Computed values

1. Nb4W2Si3Ge (space group Amm2): DFT-PBEsol cell volume per atom 15.3 Å3/atom
2. TiTa4W5 (space group P4/mmm): DFT-r2SCAN cell volume per atom 16.6 Å3/atom
3. MgCu2SiSTe3 (space group Cm): DFT-HSE06 cell volume per atom 25.4 Å3/atom
4. InGa4P4As (space group R3m): DFT-PBEsol cell volume per atom 21.6 Å3/atom
5. orthorhombic Al₂CoCu₂ (space group Fmmm, no. 69): DFT-r2SCAN cell volume per atom 11.9 Å3/atom
6. monoclinic Ba₃PdPt₂Mn₃Ga₃ (space group Cm, no. 8): DFT-PBEsol cell volume per atom 23.6 Å3/atom
7. trigonal LiTl₂GaF₆ (space group P3̄m1, no. 164): DFT-PBEsol cell volume per atom 15.1 Å3/atom
8. monoclinic BaAg₃Sb₂ (space group C2/m, no. 12): MACE-MPA-0 (machine-learned potential) cell volume per atom 26.6 Å3/atom
9. orthorhombic ZnHgS₂ (space group Pmc2₁, no. 26): Stillinger-Weber (force field) cell volume per atom 22.3 Å3/atom
10. MgGa3 (space group Pm-3m): DFT-PBEsol cell volume per atom 17.7 Å3/atom
11. monoclinic NbWGe₄ (space group C2/m, no. 12): SevenNet-l3i5 (machine-learned potential) cell volume per atom 15.9 Å3/atom
12. Hf2VS6 (space group R-3): rVV10 cell volume per atom 21.1 Å3/atom
13. tetragonal SrZnCl₄ (space group I4₁/a, no. 88): PBEsol+D3(BJ) cell volume per atom 23.9 Å3/atom
14. monoclinic Ti₅C₃Si₂ (space group C2/m, no. 12): PET-MAD-S 1.6 (machine-learned potential) cell volume per atom 12.4 Å3/atom
15. monoclinic HgZn₄S₃Te₂ (space group Cm, no. 8): Stillinger-Weber (force field) cell volume per atom 24.1 Å3/atom
16. tetragonal V₄Fe₅Al (space group P4/mmm, no. 123): MACE-MPA-0 (machine-learned potential) cell volume per atom 11.8 Å3/atom
17. tetragonal Ta₂MnCuPt₁₂ (space group I4/mmm, no. 139): DFT-PBEsol cell volume per atom 14.9 Å3/atom
18. PoSe (space group P4/mmm): WC cell volume per atom 29.8 Å3/atom
19. orthorhombic BaCaZnP₂ (space group Cmc2₁, no. 36): DFT-PBEsol cell volume per atom 24.0 Å3/atom
20. cubic GaAg₃ (space group Pm3̄m, no. 221): DFT-r2SCAN cell volume per atom 17.0 Å3/atom
21. monoclinic MgCu₂In₂S₅ (space group Cm, no. 8): PET-MAD-S 1.6 (machine-learned potential) cell volume per atom 21.5 Å3/atom
22. Ba2ScBiO6 (space group R-3): MACE-MPA-0 (machine-learned potential) cell volume per atom 15.3 Å3/atom
23. rocksalt CdO: rev-vdW-DF2 cell volume per atom 13.3 Å3/atom [experiment: volume 12.95 Å³/atom (diffraction)]
24. ST12 Ge: Tersoff (force field) cell volume per atom 21.8 Å3/atom [experiment: volume 20.45 Å³/atom (diffraction)]
25. monoclinic Hf₃ZrS₈ (space group Cm, no. 8): rev-vdW-DF2 cell volume per atom 22.4 Å3/atom
26. tetragonal Zr₈Au (space group I4/mmm, no. 139): EAM (force field) cell volume per atom 23.1 Å3/atom
27. HfTaTi2Se8 (space group Cm): r²SCAN+D3(BJ) cell volume per atom 22.8 Å3/atom
28. Al4Ga2AsP5 (space group P1): DFT-r2SCAN cell volume per atom 20.8 Å3/atom
29. tetragonal Ca₃W₂N₆ (space group I4/mmm, no. 139): DFT-r2SCAN cell volume per atom 13.5 Å3/atom
30. hexagonal PbRuO₃ (space group P6₃mc, no. 186): MACE-MPA-0 (machine-learned potential) cell volume per atom 15.5 Å3/atom
31. monoclinic VMoO₅ (space group Cm, no. 8): MACE-MPA-0 (machine-learned potential) cell volume per atom 13.0 Å3/atom [experiment: VMoO5 (P4/n): volume 13.30 Å³/atom (diffraction)]
32. rhombohedral V₃RuTe₆ (space group R3̄, no. 148): BEEF-vdW (remark: not the ground state) cell volume per atom 24.4 Å3/atom